Computed values

At the PBEsol level, monoclinic copper(II) diphosphate (Cu2P2O7) in C2/m shows a volume of 14.2 Å³ per atom. Measurements on Cu2P2O7 (C2/c) find a volume of 10.97 Å³/atom (diffraction).
At the r2SCAN level, hexagonal EuB2O3F2 in P63cm shows a density of 5.45 g/cm³, an energy above competing phases of 35 meV/atom and a cohesive energy of 6.24 eV/atom.
At the r2SCAN level, hexagonal iron trialuminide (FeAl3) in P63/mmc shows a net moment of 0.00 μB per atom.
According to r2SCAN, Rb2TaNbO6 in Pmm2 has a shear modulus of 34 GPa and a Young's modulus of 86 GPa.
According to r2SCAN+rVV10, tetragonal platinous sulfide has a net moment of 0.00 μB per atom.
According to r2SCAN, orthorhombic PdLi in Cmmm has a net moment of 0.00 μB per atom.
At the r2SCAN level, cubic Ni2W3N in P4132 shows a calculated band gap of 0.00 eV.
At the r2SCAN+rVV10 level, Nb2AlC MAX phase in P63/mmc shows a net moment of 0.00 μB per atom.
According to HSE06, Rb2TlLuF6 in P21/c has an energy of formation of -3.20 eV per atom.
According to r2SCAN, tetragonal PdZnF4 in I41md has an energy of formation of -1.98 eV per atom.
At the r2SCAN+D3 level, rhombohedral PBr3Cl14 in R3 shows a density of 2.52 g/cm³.
At the r2SCAN level, orthorhombic Pd2Er3B14 in Cmmm shows a volume of 10.4 Å³ per atom.
According to r2SCAN+U, monoclinic VCoLiSiO6 in C2 (remark: the magnetic order is undecided) has a net moment of 0.30 μB per atom.
At the r2SCAN+U level, triclinic Co3Cd2O8 in P-1 shows a calculated least direct gap of 1.37 eV.
At the vdW-DF-cx level, rhombohedral dibismuth tritelluride shows a net moment of 0.00 μB per atom.
According to r2SCAN, OsB3 in P-6m2 has a calculated band gap of 0.00 eV.
According to r2SCAN, hexagonal barium zirconium trisilicate (BaZrSi3O9) in P-6c2 has a net moment of 0.00 μB per atom.
According to r2SCAN+rVV10, Cs2ScBr5 in P4/mmm has a calculated least direct gap of 3.11 eV.
At the r2SCAN level, CaAl2Si2O8 in P42nm shows a volume of 13.8 Å³ per atom. Measurements on CaAl2Si2O8 (P-1) find a volume of 12.85 Å³/atom (diffraction).
According to HSE06, hexagonal Fe4KCsO7 in P63mc has a calculated band gap of 3.58 eV.
At the PBE level, monoclinic Re3P in C2/m shows a shear modulus of 133 GPa and a Young's modulus of 341 GPa.
At the r2SCAN level, orthorhombic Mo3TaB2C2 in Amm2 shows an energy of formation of -0.47 eV per atom.
According to r2SCAN, hexagonal Co2CaB2 in P6222 has a calculated band gap of 0.00 eV.
At the r2SCAN+U level, monoclinic strontium nickelate (SrNiO3) in C2/m shows a volume of 11.9 Å³ per atom.